Simulation summary

In4P3Sb [Amm2] / LDA (remark: without LO-TO splitting) / ω_max(Γ) 317 cm-1
PbSnF2I2 [P4mm] / PET-MAD-S 1.6 (machine-learned potential) (remark: without LO-TO splitting) / ω_max(Γ) 263 cm-1
NbCo2 [Fd-3m] / PBEsol (remark: without LO-TO splitting) / ω_max(Γ) 367 cm-1
GaAlNP [P3m1], under 3 GPa / PET-OMat-S (machine-learned potential) (remark: without LO-TO splitting) / ω_max(Γ) 693 cm-1
Ti2TaVSi4 [Pmmm] / PET-OMat-S (machine-learned potential) (remark: without LO-TO splitting) / ω_max(Γ) 409 cm-1
Cd5S3Se2 [R3m] / Stillinger-Weber (force field) (remark: without LO-TO splitting) / ω_max(Γ) 370 cm-1
Ca3ZnF8 [Cmmm] / SevenNet-l3i5 (machine-learned potential) (remark: without LO-TO splitting) / ω_max(Γ) 443 cm-1
La2SSe2 [P-6m2], ε_biax = +2.4% in the (10-10) plane / PET-MAD-S 1.6+D3(BJ) (machine-learned potential) (remark: without LO-TO splitting) / ω_max(Γ) 326 cm-1
antifluorite Mg2Sn [Fm-3m] / MACE-MPA-0 (machine-learned potential) (remark: without LO-TO splitting) / ω_max(Γ) 199 cm-1; vs observed: highest zone-centre phonon = 221 cm⁻¹ (antifluorite, ceramic, 300 K, Raman spectroscopy)
ZrIr4In [F-43m] / PET-OMat-S (machine-learned potential) (remark: without LO-TO splitting) / ω_max(Γ) 254 cm-1
In4GaAlN6 [Cm] / PET-MAD-S 1.6 (machine-learned potential) (remark: without LO-TO splitting) / ω_max(Γ) 669 cm-1
Ba2Mn2Sb3Bi [Immm] / PET-OMat-S (machine-learned potential) (remark: without LO-TO splitting) / ω_max(Γ) 197 cm-1